Computed values

- (010) orthorhombic Mn6Co5Ga surface [Cmmm], 12.0 Å thick: r²SCAN net magnetic moment 2.44 μB/atom
- tetragonal Pt4AuCu [P4/mmm], neutral Cu vacancy defect, supercell of 24 atoms: r²SCAN mean outward shift of the defect site's first shell of neighbours -0.033 Å, largest shift of a host atom 0.052 Å
- tetragonal MgY2Sn9 [P4/mmm]: MVS density of states within about 0.4 eV of the Fermi level 0.422 states/eV per atom
- Ba2AuCu [Amm2], neutral Ba vacancy (6-fold site), 24-atom cell: HSE06 density of states within about 0.4 eV of the Fermi level 0.585 states/eV per atom
- monoclinic Cu2HgSiSe2Te2 [C2], I on the Se site, sublattice concentration 1/8: r²SCAN+SOC computed gap between filled and empty levels 0.000 eV
- MnB2TiO6 [R-3]: PBEsol largest spin moment on one atom 4.224 μB
- ScInLa2Se6 [Pm]: PBEsol volume 26.9 Å³/atom
- (110) tetragonal ScPt5Zn4 surface [P4/mmm], 8.2 Å thick: PBEsol surface energy 1.74 J/m2
- tetragonal Ru2ZnAl3 [P4/mmm]: HSE06 density of states within about 0.4 eV of the Fermi level 0.199 states/eV per atom
- monoclinic In4Ga2PAs5 [C2], Ti on the In site (next to 3 As and 1 P), sublattice concentration 1/12: HSE06 (remark: doubtful) computed widest gap near the Fermi level 0.950 eV
- (010) orthorhombic K2PdS2 surface [Cmc2_1], 5.7 Å thick: AM05 (remark: doubtful: it includes the strain energy of another functional's geometry) surface energy 0.36 J/m2
- rhombohedral magnesium hexafluorotitanate [R-3], Zr on the Ti site, sublattice concentration 1/4: r²SCAN substitution energy -1.58 eV
- tetragonal BaPd2P4 [I4/mmm]: r²SCAN lattice constant a 6.830 Å, lattice constant c 5.986 Å, density 5.638 g/cm³, mean distance to the nearest neighbour 2.419 Å, mean distance from Pd to its 4 nearest neighbours 2.389 Å; vs observed: a = 6.831, c = 5.936 Å (single crystal, single-crystal X-ray diffraction)
- Sc5GeS4 [I4/m]: HSE06 density of states within about 0.2 eV of the Fermi level 0.376 states/eV per atom
- SrVO3 [R-3m]: PBEsol+DMFT computed band gap 0.00 eV
- YGe2NbO8 [I-4m2], Fe substituting for Ge (site 1 of 2), 1 in 6: r²SCAN largest spin moment on one atom 3.270 μB
- monoclinic Ba5Sb4 [P2_1/c], Pb on the Sb site (7-fold site), sublattice concentration 1/16: PBEsol+D3(BJ) (remark: doubtful: the moment doesn't fit the electron count, so bands are partly filled on this k-mesh) net spin moment of the cell 0.751 μB, largest spin moment on one atom 0.393 μB
- rhombohedral MgS2C2O6F6 [R-3], nanosheet, 2 ML: TASK ionization energy 8.57 eV
- cubic Ba2MgH6 [Fm-3m], Ag on the Mg site, sublattice concentration 1/8: r²SCAN net spin moment of the cell 1 μB, largest spin moment on one atom 0.263 μB
- GeSb2Te4 [R-3m], (10-11) surface, 11.0 Å film: LDA work function 4.56 eV
- monoclinic MnPt2Cu6 [C2/m]: r²SCAN (remark: not the ground state) formation energy -0.20 eV/atom
- cherepanovite (rhodium monoarsenide), (100) face, 5.6 Å thick: TM work function 4.94 eV
- monoclinic In2Ga2STe5 [Cm], neutral Te vacancy defect (next to 2 In), 30-atom supercell, referenced to the pure elements: r²SCAN formation energy 0.91 eV
- hexagonal Hf4GaGeC2 [P-6m2], F on the C site, sublattice concentration 1/8: HSE06 substitution energy 0.32 eV
- orthorhombic Ni5As2 [Ibam]: LDA (remark: doubtful: it includes the strain energy of another functional's geometry) formation energy -0.25 eV/atom; vs observed: Ni5As2 (P63cm): formation enthalpy -251.1 kJ/mol (single crystal, 298.15 K)
- triclinic In2AlPAs2 [P1], neutral In vacancy defect (site 4 of 4), 24-atom supercell, referenced to the pure elements: HSE06 (remark: doubtful: it includes the strain energy of another functional's geometry) formation energy 4.56 eV
- (11-20) rhombohedral Pb4SnSeTe4 surface [R-3m], 4.5 Å thick: PBEsol surface energy 0.26 J/m2
- WMoGe4, film with its surfaces parallel to the (110) planes, ≈9 Å thick, Mo → Ti substitution at the outermost Mo sites: HSE06 density of states within about 0.2 eV of the Fermi level 0.495 states/eV per atom
- triclinic Y2Nb2C3 [P-1]: r²SCAN lattice constant a 3.406 Å, lattice constant b 5.796 Å, lattice constant c 6.105 Å
- orthorhombic VCr2AlB4 [Pmmm], W on the Cr site, sublattice concentration 1/8: r²SCAN lattice constant a 2.949 Å, lattice constant b 2.968 Å, lattice constant c 8.104 Å, mean distance from the doped site to its 6 nearest neighbours 2.234 Å, change in volume per atom 1.788 %
- Pt3TaTeSe7, neutral antisite Ta on the Pt sublattice (next to 6 Se) in a sheet, supercell of 36 atoms: r²SCAN density of states within about 0.4 eV of the Fermi level 0.138 states/eV per atom
- kotulskite (palladium monotelluride), (10-10) face, 14.4 Å thick: HSE06 work function 4.97 eV